First-principles data

crystal, symmetry, system, functional, remark, calculated VBM–CBM gap [eV], measured
Y2SnGe, Pm, -, rev-vdW-DF2, -, 0.00, -
Ge2Sn3S7Se3, P3m1, on the lattice of Ti2Sn3S7Se3, HSE06+D3(BJ), -, 0.84, -
TlAlPAs, Cm, -, HSE06 hybrid DFT, -, 0.86, -
K3ClI2, P-3m1, -, DFT (PBEsol), -, 3.80, -
GdGaO3, C2/m, -, DFT (PBEsol), -, 2.96, -
Cs2KRbAgAuP2, P1, -, B1WC, -, 1.74, -
KRbCa2AsSb, P4mm, -, GW (G₀W₀@LDA), -, 2.03, -
Mn2FeCoNi8, Fmmm, -, r2SCAN+rVV10, not the ground state, 0.00, -
ZrMoSe3Te, P3m1, -0.5% biaxial strain in the (0001) plane, r2SCAN+rVV10, -, 0.00, -
MnO, Cmc2_1, -1% biaxial strain in the (001) plane, r2SCAN0, -, 3.05, unstrained MnO (Fm-3m): band gap 3.7 eV
BaCu2, Fd-3m, -, r2SCAN+rVV10, -, 0.00, -
B2NP, Pmn2_1, at 12 GPa, DFT (PBEsol), -, 0.00, -
Cd3PBrI2, Pm, on the lattice of Cd3PClI2, HSE06 hybrid DFT, -, 2.13, -
IrRuCu2Al4, Cmm2, -, mBEEF, -, 0.00, -
InGaS2, Pmn21, -0.8% uniaxial strain along [010], DFT-LDA, -, 1.77, -
SrTiPt2In, I-4m2, -, HSE06 hybrid DFT, -, 0.00, -
RbNaCd2P2, P4mm, -, WC, -, 0.15, -
MgZn3Se4, R3m, -, HISS+SOC, -, 2.86, -
Hf2NbVN2, Pm, -, rMS-RPBEl, -, 0.00, -
bcc Na, -, "-2.25% biaxial strain in the (111) plane, other dimensions held", HISS, -, 0.00, "unstrained Na (bcc, Im-3m): band gap 0 eV (a metal, no gap)"
TiTaNbC3, P-3m1, -, DFT-LDA, -, 0.00, -
La4Hg3Zn, P4/mmm, at 8 GPa, MS-PBEl, -, 0.00, -
SnGe3SeTe3, Pm, -0.5% biaxial strain in the (001) plane, HISS, -, 0.68, -
cubic double perovskite Ba2BiTaO6, -, -, DFT (PBEsol), -, 2.49, "Ba2BiTaO6 (R-3): band gap 3.2 eV (film, 40 nm, optical absorption)"
1T-HfS2, P-3m1, -0.75% biaxial strain in the (0001) plane, HSE06+D3(BJ), -, 1.79, unstrained HfS2 (P-3m1): band gap 1.96 eV
AgCN, P6mm, -, sX-LDA, -, 3.13, -
V3CrSe8, P-3m1, -, HSE06 hybrid DFT, -, 0.00, -
CaLa2Se3, P-3m1, on the lattice of BaLa2Se3, r2SCAN+SOC, -, 0.00, -
Ti2ZnN MAX phase, -, -, TM, -, 0.00, -
AgInGeSe4, I-4, +0.5% uniaxial strain along [001], DD-r2SCANH, -, 2.13, unstrained AgInGeSe4 (tetragonal): band gap 1.58 eV
BaCaNi2Si2, P4mm, -, HSE06 hybrid DFT, -, 0.00, -
ZnHfN2, P3m1, at 15 GPa, GW (G₀W₀@r2SCAN), -, 3.33, -